Simulation summary

Task: estimate the r2SCAN+D4 result for monoclinic Bi2CdO4 (C2/m, #12).
Answer: magnetic moment per atom 0.00 μB/atom

Q: What does r2SCAN meta-GGA give for tetragonal ThBiPo (P4/nmm, #129)?
A: The phonon-limited electrical resistivity at 300 K in the lowest-resistivity direction is 18.21 μΩ·cm, the electrical resistivity anisotropy ratio (max/min) is 37.89, the electrical resistivity due to phonon scattering at 77 K, calculated with Ziman's formula and the r2SCAN functional is 5.94 μΩ·cm, the r2SCAN phonon-limited TCR at 300 K is 0.34 % per K, the electron transport lifetime τtr at 300 K (Drude model, r2SCAN) is 11.1 fs and the unscreened plasma frequency ωp from the r²SCAN functional is 4.04 eV.

Q: What does r2SCAN meta-GGA give for hexagonal CsNbMoN4 (P6_3, #173)?
A: The mean atomic volume is 21.3 Å³/atom.

Task: estimate the DFT (PBE) result for LiGe (P4/mmm) (compare: structure).
Answer: equilibrium volume V0 (GGA-PBE) 15.89 Å³/atom and formation energy (DFT-PBE) -0.276 eV/atom
Experimentally, LiGe (I41/a) has a volume of 17.23 Å³/atom (293 K, diffraction).

Task: estimate the r2SCAN meta-GGA result for ZrGa5 (Cmmm).
Answer: theoretical density 7.03 g/cc and total DOS at the Fermi energy 0.405 per eV per atom

Q: What does r2SCAN+rVV10 give for orthorhombic KAg2P (Fddd, #70)?
A: The E_form is -0.10 eV/atom.

Task: estimate the r2SCAN+rVV10 result for rhombohedral Bi2OTe2 (R-3m, #166).
Answer: magnetic moment per atom 0.00 μB/atom

Q: What does HSE06 hybrid DFT give for Li4(CN2)F2 (C2/m)?
A: The electronic dielectric constant is 2.29, the wavenumber of the lowest optical phonon at the Γ point is 152 cm⁻¹ and the wavenumber of the highest vibrational mode at the Brillouin zone center with TO–LO splitting is 2205 cm⁻¹.

Task: estimate the r2SCAN+D4 result for BiAuO2 (C2/c).
Answer: wavenumber of the lowest optical phonon at the Γ point 52 cm⁻¹ and wavenumber of the highest vibrational mode at the Brillouin zone center with TO–LO splitting 639 cm⁻¹

Q: What does r2SCAN meta-GGA give for rhombohedral RbTi3Bi3Te (R-3m, #166)?
A: The mean atomic volume is 28.0 Å³/atom.

Q: What does r2SCAN meta-GGA give for Mg3Pd2AuH3 (P-3m1)?
A: The E_form is -0.40 eV/atom.

Q: What does r2SCAN+rVV10 give for tetragonal Tl2PdSiS4 (I4/mcm, #140)?
A: The highest hole effective mass in any crystal direction is 1.17 mₑ, the vertical energy spacing from the valence band edge to the next band below is 0.57 eV, the larger of the average electron and hole effective masses is 0.55 mₑ and the electron–hole directional contrast is 17.5.